With PBE, we obtain for C3Nb2Ta [Immm] a volume of 11.3 Å³ per atom. When unstrained HfOs (Pm-3m) is measured, the volume is 16.99 Å³/atom (diffraction). With rev-vdW-DF2, we obtain for B2 HfOs (+1% biaxial strain in the (111) plane) a volume of 17.1 Å³ per atom. As measured, Na3S4Sb (P-421c) has a volume of 23.39 Å³/atom (diffraction). With PET-MAD-S 1.6 (machine-learned potential), we obtain for c-Na3S4Sb a volume of 22.9 Å³ per atom. Measurements on As2Ni (Pa-3) find a volume of 16.01 Å³/atom (diffraction). Calculations on pyrite-type As2Ni with PBE yield a volume of 16.4 Å³ per atom. With LDA, we obtain for Li2PtH4 [I4/mmm] a volume of 8.8 Å³ per atom. With MACE-MPA-0+D3(BJ) (machine-learned potential), we obtain for CaO6PbTiZr [Pm] (+2% biaxial strain in the (010) plane) a volume of 14.2 Å³ per atom. Calculations on Al2Co8NbTi [R3m] with MACE-MPA-0 (machine-learned potential) yield a volume of 12.3 Å³ per atom. Calculations on N2OSiZr [P21] with PBE yield a volume of 16.1 Å³ per atom.